Simulation summary

According to rev-vdW-DF2, Tl2LuPtTe4 in R-3m has a net spin moment of 0.00 Bohr magnetons per atom.

According to r2SCAN, HfZnF6 in C2/m has a ρ of 4.86 g cm⁻³, a ΔE vs. competing phases of 12 meV per atom and a cohesive energy of 5.15 eV per atom.

According to r2SCAN, of the electrons alone, at long wavelengths, epsilon-VO5P in Cc has an index of refraction of 2.062 and an optical anisotropy Δn of 0.163.

According to anisotropic Eliashberg theory in PBEsol, RaAc3Bi4 in Pm-3m has an anisotropic Eliashberg T_c of 0.0 K.

According to HSE06, Cs2AgBiBr6 in Fm-3m has a computed energy band gap of 2.07 eV. When it is measured, the band gap is 2.3 eV (indirect).

At the anisotropic Eliashberg theory in PBEsol level, SrGa in Cmcm shows an anisotropic Eliashberg T_c of 1.3 K.

According to r2SCAN's bands fitted to HSE06's (with spin-orbit coupling), wurtzite ZnS in P63mc (temperature: 300, bands: hse06, carriers: holes, doping: 19) has a bandgap of the input band structure (HSE06 with SOC) of 3.42 eV.

At the r2SCAN level, Th3P4-type Th3Sb4 shows a ΔE_f of -1.11 eV per atom.

According to r2SCAN+rVV10, from the optical spectrum, YBF in R-3m has an intraband plasma frequency of 1.93 eV.

At the r2SCAN level, MgSr7 in P4/mmm shows a volume per atom of 51.8 A^3/atom.

According to r2SCAN, from the optical spectrum, RuZr6Te2 in P-62m has an intraband plasma frequency of 3.52 eV.

At the r2SCAN+D4 level, Sb2OSeS in C2/m shows an abs(E_v↑ − E_v↓) of 0.00 eV.

At the PBEsol level, NaTe2O6 in C2/m shows a ρ of 4.43 g cm⁻³.

According to r2SCAN+D4, CuLuS2 in Pnma has a m_e* of 0.69 mₑ.

At the r2SCAN level, Ti2ScN3 in I4/mmm shows a r2SCAN electron-phonon resistivity at 300 K in the lowest-resistivity direction of 29.01 μΩ cm, a resistivity anisotropy ρ_max/ρ_min (r2SCAN) of 1.02, an electrical resistivity due to phonon scattering at 77 K, calculated with Ziman's formula and the r2SCAN functional of 2.77 μΩ cm, a temperature coefficient of resistivity (TCR) due to electron-phonon scattering at 300 K of 0.42 % per K, a Drude momentum relaxation time at T = 300 K calculated with r²SCAN of 5.0 fs and an intraband plasma energy at the r2SCAN level of 5.77 eV.

At the r2SCAN level, PtNa2H4 in I4/mmm shows a volume per atom of 12.9 A^3/atom. Experiment gives it a volume of 13.49 Å³/atom (diffraction).

At the r2SCAN+rVV10 level, LiBaLaCl6 in P3 shows a net spin moment of 0.00 Bohr magnetons per atom.

According to r2SCAN, from the Fermi surface, Y3RuAs2 in P-3m1 has a mean free-carrier plasma frequency ω_pl of 1.92 eV.

According to r2SCAN, CsBe2BO3F2 in R32 (temperature: 300) has a largest principal value of the r2SCAN BTE lattice thermal conductivity tensor at 300 K of 4.24 W m⁻¹ K⁻¹, an isotropic average of the lattice thermal conductivity tensor at 300 K without isotopic disorder (phonon Boltzmann equation, r2SCAN meta-GGA) of 3.31 W m⁻¹ K⁻¹, a 4-phonon to total scattering rate ratio for heat-carrying modes (phonon BTE, r2SCAN, 300 K) of 21 % and a phonon MFP at 50% of cumulative κ_L at 300 K from the Boltzmann transport equation with r2SCAN of 5.2 nm.

According to the Bethe-Salpeter equation (on r2SCAN's bands, from G0W0's gap), α-AlLiO2 in R-3m (gap: G0W0) has a computed excitation energy of the lowest bright exciton (using the G0W0 quasiparticle gap) of 9.43 eV.

According to r2SCAN, OsTh in Pm-3m has a net spin moment of 0.00 Bohr magnetons per atom.

At the r2SCAN level, wurtz-stannite CdAg2GeS4 shows a ΔE_f of -0.45 eV per atom.

At the r2SCAN+rVV10 level, NbOCl3 in P-421m shows a static dielectric constant κ of 7.0.

At the r2SCAN level, TiHfBa2O6 in P4mm (remark: without LO-TO splitting) shows a highest optical phonon frequency at Γ of 761 1/cm.

According to HSE06, MgLi2S2 in P-3m1 has a computed minimum vertical gap between the valence and conduction bands of 4.89 eV, a ρ of 2.13 g cm⁻³ and a ΔE vs. competing phases of 20 meV per atom.

At the HSE06, on the structure from r2SCAN+rVV10 level, TlLu(SO4)2 in R-3 shows a HSE06 electronic dielectric constant of 2.81.

At the r2SCAN level, SrP2 in P21/c shows a net spin moment of 0.00 Bohr magnetons per atom.

According to r2SCAN+D4, ZnGa5Se6 in P-3m1 has a ΔE_f of -0.67 eV per atom.

At the r2SCAN level, InNa2Sb in I4/mmm shows a ρ of 4.55 g cm⁻³, a cohesive energy of 2.07 eV per atom and a density of states at the Fermi level of 0.538 per eV per atom.

According to PBEsol, HgEr4Pb4Te11 in C2/m has a ΔE_f of -0.81 eV per atom.

According to PBE0, GeF3 in P21 has a ΔE_f of -2.35 eV per atom.

At the r2SCAN level, LaAgTi2O6 in Fm-3m shows a ΔE_f of -2.96 eV per atom.